DFT results

Compound; Symmetry; Case; Functional; Remark; Result; measured
Ni2AgIO6; R3; -1% (0001) biaxial strain; PBEsol+DMFT; not the ground state; "highest long-lived on-site d-electron moment in the paramagnetic (PM) phase 1.906 μ_B; largest instantaneous d-shell magnetic moment 1.935 μ_B"; -
ordered MoPtSe2.5Te1.5; P3m1; -; r2SCAN+rVV10; -; formation enthalpy -0.3 eV per atom; -
CoTi5; P4/mmm; -; optB88-vdW; doubtful: it includes the strain energy of another functional's geometry; formation enthalpy -0.1 eV per atom; -
AuAgF6; P312; -; GGA-PBEsol; doubtful; harmonic mean of the directional hole effective masses 1.072 m_e; -
Pd2Ba2TeSeO12; C2; -; HSE03; -; calculated VBM–CBM gap 3.1 eV; -
AlGa5N3As3; P3m1; -; PET-MAD-S 1.6 (machine-learned potential); -; formation enthalpy -0.3 eV per atom; -
LiRbSe; P4/nmm; +2.4% [100] uniaxial strain; GGA-PBEsol; -; total (electronic + ionic) dielectric constant 9; -
AlBiCl6; R-3; -; vdW-DF-cx; -; V/N 24 Å³ per atom; AlBiCl6 (P21/c): volume = 29.79 Å³/atom (diffraction)
ZrTaNb; P3m1; -3.6% biaxial strain in the (0001) plane; TM; -; "optical reflectivity at a wavelength of 589 nm 57.67 %; real part of the complex refractive index at 589 nm 2.407; imaginary part of the refractive index at 589 nm 3.338; real part of the complex refractive index at 193 nm 0.991; imaginary part of the refractive index at 193 nm 2.842"; -
ordered K0.5Li1.5S; R-3m; -; r2SCAN meta-GGA; -; V/N 18 Å³ per atom; -
Co6FePt; Cmmm; -; PET-OMat-S (machine-learned potential); -; V/N 12 Å³ per atom; -
C16H12N8Te2; P-1; -; r2SCAN+D3(BJ)-ATM; -; V/N 11 Å³ per atom; -
V6AlSn; R-3; -; GGA-PBEsol; -; V/N 14 Å³ per atom; -
BiEu2Sb2; Immm; 0.5 GPa; N12; -; magnetization M 2.7 μB/atom; -
BiCaCsBr6; P-31m; -; r2SCAN meta-GGA; -; V/N 40 Å³ per atom; -
Au6Ni; R-3m; -; PET-OMat-S (machine-learned potential); -; lowest ω_opt(Γ) (< 0 if imaginary) 40.79 1/cm; -
Fe3Zn2Ge; R-3m; uud state; MS-B86bl; -; "near-Fermi-level density of states (DOS, window half-width ≈ 0.2 eV) 0.568 states/eV per atom; electron spin polarization in an energy window around EF -9.62 %; largest atomic spin magnetic moment 2.193 μ_B"; -
CoHfGe; Pnma; +0.5% [010] uniaxial strain; PET-OMAD-S (machine-learned potential); -; "E_strained − E_unstrained 0.136 meV atom⁻¹; uniaxial tensile stress (negative in compression) 0.630 GPa"; -
BiY2Te; R-3m; -; GGA-PBEsol; -; near-Fermi-level density of states (DOS, window half-width ≈ 0.4 eV) 0.416 states/eV per atom; -
FeSbSe; P21/c; +2.4% (001) biaxial strain; GGA-PBEsol; -; "harmonic mean of the directional hole effective masses 0.893 m_e; E_strained − E_unstrained 18.06 meV atom⁻¹; mean biaxial stress (tension positive) 6.627 GPa"; -
Co2Cu3In5; P3m1; -; PBEsol+DMFT; -; "highest long-lived on-site d-electron moment in the paramagnetic (PM) phase 0.647 μ_B; largest instantaneous d-shell magnetic moment 1.527 μ_B; quasiparticle mass renormalization 2.008"; -
GeF4; C2/c; -; HSE06+D3; -; effective mass of electrons 0.73 m_e; -
In4Co; Im-3m; -; DFT-LDA; -; calculated VBM–CBM gap 0.0 eV; -
Sr2ZrSnO6; Pmm2; -; evGW@r2SCAN; -; calculated direct gap Eg,dir 6.518 eV; -
NiCo2Ti3; C2/c; -; MACE-MPA-0 (machine-learned potential); -; V/N 14 Å³ per atom; -
ReTa3S6Se2; Imm2; -3% (010) biaxial strain; HSE06+D3(BJ); -; near-Fermi-level density of states (DOS, window half-width ≈ 0.4 eV) 0.277 states/eV per atom; -
Bi2ZnTi6; P-62m; -; SevenNet-0 (machine-learned potential); -; "elastic modulus C44 41.95 GPa; Voigt-Reuss-Hill Poisson ratio ν_VRH 0.381; longitudinal acoustic velocity (polycrystalline average) 4.461 km/s; polycrystalline transverse sound velocity 1.958 km/s; θD from the mean sound velocity 246.8 K"; -
body-centered cubic Nb; -; -2% [001] uniaxial strain; GGA-PBEsol; -; calculated VBM–CBM gap 0.0 eV; unstrained Nb (Im-3m): band gap = 0 eV (a metal, no gap)
BaCaPb; Pnma; at 2 GPa; HSE06 hybrid DFT; -; calculated direct gap Eg,dir 0.653 eV; -
C5H5BrClN; Pca21; -; r2SCAN meta-GGA; doubtful; harmonic mean of the directional hole effective masses 4.453 m_e; -
AuK5O2Se; P4/mmm; -; GGA-PBEsol; -; "isotropic shear modulus μ (Hill approximation) 12.42 GPa; VRH Young's modulus 32.25 GPa; elastic modulus C11 49.39 GPa; elastic modulus C12 7.87 GPa; elastic modulus C13 14.82 GPa"; -
AlB2-type ZrB2; P6/mmm; -1% [1-100] uniaxial strain; HSE06 hybrid DFT; -; V/N 10 Å³ per atom; unstrained ZrB2 (P6/mmm): volume = 10.18 Å³/atom (diffraction)